First-principles data

Formula & Symmetry & System & observed & Theory & Remark & Calculated smallest direct gap [eV] \\
\hline
CdZnSb3I & No. 9 & - & - & LDA & - & 0.971 \\
CsRbClI & No. 160 & - & - & PBEsol & - & 3.702 \\
Si3GeC2 & No. 9 & (010) slab, 10.1 Å thick layer & - & MS2 & - & 0.795 \\
SnSb2Te4 & R-3m & sheet, 1 layer & - & rVV10 & - & 0.774 \\
GeSiO4 & No. 31 & (100) slab, 8.3 Å thick layer & - & GLLB-SC & - & 3.392 \\
BiSbSe2Te & R3m & - & BiSbSe2Te (alloy, R-3m): band gap 0.16 eV (300 K, onset of infrared transmittance) & PBE0@PBE & - & 1.156 \\
In2TeSe & No. 12 & 2D slab, 2L & - & rev-vdW-DF2 & - & 0.938 \\
HgZnSe2 & No. 156 & (11-20) slab, 8.3 Å thick layer & - & HSE06 & - & 2.118 \\
rock-salt LiCl & Fm-3m & (110) surface, 3.6 Å film & bulk LiCl (Fm-3m): band gap 9.4 eV & HSE06@PBE & - & 6.524 \\
YSc4N5 & No. 12 & (100) slab, 14.1 Å thick layer & - & HSE06 & - & 1.206 \\
TlIn2P3 & No. 156 & (11-20) slab, 8.4 Å thick layer & - & HSEsol & - & 1.571 \\
Si2N2O & Cmc21 & (010) surface, 5.5 Å film & - & HSE06@PBE & - & 4.162 \\
Ti4N4Cl3Br & No. 42 & 2D slab, 2L & - & r²SCAN+D3(BJ) & - & 0.698 \\
CsKTl2O2 & No. 2 & - & - & HSE06@PBE & - & 2.196 \\
HfWO4 & P21/c & (001) surface, 10.2 Å film & - & PBE & doubtful: the gap is so narrow that the bands may be crossed or inverted & 0.477 \\
KNaSe & No. 216 & - & - & HSE06@PBE & - & 2.964 \\
rock-salt NaF & Fm-3m & (001) surface, 11.4 Å film & bulk NaF (Fm-3m): band gap 11.0 eV & RPBE & - & 5.814 \\
rocksalt KCl & No. 225 & (001) slab, 9.3 Å thick layer & bulk KCl (NaCl type, Fm-3m): band gap 8.5 eV & PBE+D3(BJ) & - & 5.016 \\
Al5P3As2 & No. 44 & (100) slab, 7.9 Å thick layer & - & vdW-DF-cx & - & 1.367 \\
Ge3Si & No. 186 & (10-10) slab, H-passivated thin film, t = 7.0 Å & - & PW91 & - & 1.091 \\
rocksalt SrO & - & (001) slab, 10.3 Å thick layer & bulk SrO (NaCl structure, Fm-3m): smallest direct gap 5.79 eV (2 K, at X) & HSE06@PBE & - & 3.792 \\
AlSb & - & (110)-cut slab, thickness ~9 Å, As replacing the outermost Sb atoms & - & HSE06@PBE & - & 1.598 \\
SnGeSb4Se4Te4 & No. 8 & 2D slab, 1-layer & - & HSE06 & doubtful: the step to a band edge, which was taken from another method's bands, may not hold here & 0.414 \\
3C-SiC & - & (110) slab, H-passivated thin film, t = 9.3 Å & bulk SiC (3C, F-43m): smallest direct gap 6.0 eV (298 K) & PBE0@PBE & - & 3.612 \\